{"formula": "Ta2VN3", "sg": "P-6, hexagonal", "xc": "DFT-LDA", "lowest Γ-point phonon frequency excluding acoustic modes (imaginary reported as negative) [cm^-1]": 153.6}
{"formula": "TiNbSiGe", "sg": "Pmmm, orthorhombic", "xc": "GGA-PBE", "formation energy per atom [eV per atom]": -0.37}
{"formula": "IrRhAl2", "sg": "P4/mmm, tetragonal", "case": "+2% isotropic strain within the (001) plane", "xc": "PET-OMat-S (machine-learned potential)", "lowest Γ-point phonon frequency excluding acoustic modes (imaginary reported as negative) [cm^-1]": 113.6}
{"formula": "MoReC2S2", "sg": "P2/m, monoclinic", "xc": "r²SCAN+rVV10", "average DOS within approximately ±0.2 eV of the Fermi level [states/eV per atom]": 0.353}
{"formula": "CdHgSSe", "sg": "P3m1", "xc": "r²SCAN", "formation energy per atom [eV per atom]": -0.47}
{"formula": "Cd4SeTe3", "sg": "Pmm2, orthorhombic", "xc": "GGA-PBEsol", "formation energy per atom [eV per atom]": -0.42}
{"formula": "Co3PtNi4Si4", "sg": "Pm", "case": "+1.2% shear strain between [010] and [100]", "xc": "GGA-PBE", "mean NN distance [Å]": 2.315, "minimum distance from Ni to its nearest neighbors [Å]": 2.331, "longest center-to-vertex distance in the Ni coordination polyhedron [Å]": 2.782}
{"formula": "KCdCl3", "sg": "Pm-3m, cubic", "xc": "GGA-PBE", "volume [Å³/atom]": 29.1}
{"formula": "Li4Co3OF8", "sg": "Cm, monoclinic", "case": "-2% isotropic strain within the (100) plane", "xc": "SevenNet-0 (machine-learned potential)", "volume [Å³/atom]": 9.7}
{"formula": "yavapaiite-type BaMoP2O8", "measured": "ordered moment = 1.42 μB (for Mo, with a calculated covalent form factor, at 1.5 K, by neutron diffraction, on a powder)", "xc": "WC", "max. atomic spin moment ms [μB]": 1.338}
{"formula": "ZrTi3N4Cl4", "sg": "Cmm2, orthorhombic", "xc": "vdW-DF-cx", "formation energy per atom [eV per atom]": -1.98}
{"formula": "CaGe2", "sg": "P63mc", "xc": "r²SCAN", "compression modulus [GPa]": 56}
{"formula": "TiNi", "sg": "P-6m2", "xc": "WC", "average DOS within approximately ±0.2 eV of the Fermi level [states/eV per atom]": 1.351, "average band velocity magnitude at EF [10⁵ m/s]": 2.188}
{"formula": "Pb3SSe2", "sg": "C2/m, monoclinic", "case": "+1.2% isotropic strain within the (001) plane", "xc": "r²SCAN+rVV10", "volume [Å³/atom]": 28.3}
{"formula": "BaAl2HfO6", "sg": "I-42m", "xc": "AM05", "theoretical bandgap energy [eV]": 3.47}
{"formula": "Mn6IrNiN2", "sg": "P4/mmm, tetragonal", "xc": "DFT-LDA", "lowest Γ-point phonon frequency excluding acoustic modes (imaginary reported as negative) [cm^-1]": -92.86}
{"formula": "Pb3CGe2", "sg": "Cm", "xc": "PET-MAD-S 1.6 (machine-learned potential)", "Hill shear modulus [GPa]": 21.65, "E_VRH [GPa]": 57.00}
{"formula": "MgGe2TeO6", "sg": "Fm-3m, cubic", "xc": "MACE-MPA-0 (machine-learned potential)", "volume [Å³/atom]": 12.2}
{"formula": "LiInSn2O6", "sg": "Pmm2, orthorhombic", "case": "ε_biax = -1.5% in the (001) plane, all other strains zero", "xc": "MACE-MPA-0+D3(BJ) (machine-learned potential)", "strain-induced change in total energy [meV per atom]": 5.283, "avg. in-plane stress (+ = tension) [GPa]": -4.210}
{"formula": "LaAgSb2", "sg": "P4/nmm, tetragonal", "xc": "GGA-PBEsol", "volume [Å³/atom]": 25.5}
{"formula": "Mo2S3Te", "sg": "Imm2", "case": "at 6 GPa", "xc": "PBE+D3(BJ)", "volume [Å³/atom]": 17.5}
{"formula": "hexagonal CdTe", "measured": "CdTe (F-43m): volume = 34.01 Å³/atom (diffraction)", "xc": "GGA-PBEsol", "volume [Å³/atom]": 34.2}
{"formula": "HgZnSe2", "sg": "R3m, rhombohedral", "case": "+1.6% isotropic strain within the (11-20) plane", "xc": "Stillinger-Weber (force field)", "strain-induced change in total energy [meV per atom]": 3.808, "avg. in-plane stress (+ = tension) [GPa]": 1.506}
{"formula": "Pt4GeSi", "sg": "P-6m2, hexagonal", "xc": "PW91", "theoretical bandgap energy [eV]": 0.00}